compound	space group	case	functional	result	expt.
Ag3P11	Cm	-4.5% biaxial strain in the (001) plane	GGA-PBEsol	cell volume per atom 18.8 Å3/atom	unstrained Ag3P11 (Cm): volume = 20.31 Å³/atom (diffraction)
Co3Ni7	Amm2	-	GGA-PBEsol	a-axis lattice constant 3.473 Å; length of lattice vector b 3.474 Å; c-axis lattice parameter 17.19 Å; ρ_calc 9.407 g cm⁻³; mean nearest-neighbor separation 2.431 Å; distance from nickel to the closest atom in its first coordination shell 2.427 Å	-
ε-TeI4	-	biaxially strained by -1.2% in the (001) plane	HSE06+D3	a-axis lattice constant 17.14 Å; c-axis lattice parameter 12.00 Å; ρ_calc 4.785 g cm⁻³; mean nearest-neighbor separation 2.846 Å; distance from tellurium to the closest atom in its first coordination shell 2.750 Å; largest Te–ligand distance in the first coordination shell 2.755 Å	unstrained TeI4 (phase not stated): density = 5.05 g/cm³ (288 K)
Ti4CoNi3	Cm	Cm ordered phase, 25% dissimilar pairs	PET-OMat-S (machine-learned potential)	cell volume per atom 13.6 Å3/atom	-
PdIn2F5	P4/mmm	+1% biaxial strain in the (001) plane	r²SCAN	a-axis lattice constant 5.998 Å; c-axis lattice parameter 4.224 Å; ρ_calc 4.710 g cm⁻³; mean nearest-neighbor separation 2.241 Å; distance from fluorine to the closest atom in its first coordination shell 1.964 Å; largest F–ligand distance in the first coordination shell 2.112 Å	-
Sr2Fe2BiSbN	Cm	keeping the Sr2Fe2BiAsN lattice	HSE	total magnetic moment per atom 0.06 μB per atom	-
AlB2-type YSi2	-	uniaxially strained by +2% along [0001], zero transverse strain	mBEEF	DOS within ~0.2 eV of EF 0.533 states/eV per atom; ⟨vF⟩ 7.207 10⁵ m/s; E_strained − E_unstrained 2.865 meV/atom; σ_uniaxial (tensile > 0) 2.643 GPa	-
HfPdNiAl	F-43m	-	r²SCAN	optical reflectivity at a wavelength of 589 nm 37.99 %; refractive index at a wavelength of 589 nm 2.707; extinction coefficient k at 589 nm 1.929; refractive index at a wavelength of 193 nm 1.972; extinction coefficient k at 193 nm 2.139	-
W2MoSe4Te2	P3m1	-0.75% biaxial strain in the (0001) plane	HSE06+D3	calculated band gap 1.02 eV	-
InSc3N4	Imm2	-	PET-MAD-S 1.6 (machine-learned potential)	bulk modulus 154 GPa	-
FeTeCl7	P1	at a pressure of 8 GPa	r2SCAN+D3(BJ)	largest Cl–ligand distance in the first coordination shell 2.325 Å; volume change -23.31 %	-
fergusonite LuNbO4	C2/c	biaxially strained by +4.5% in the (001) plane	HSE	calculated band gap 5.40 eV	-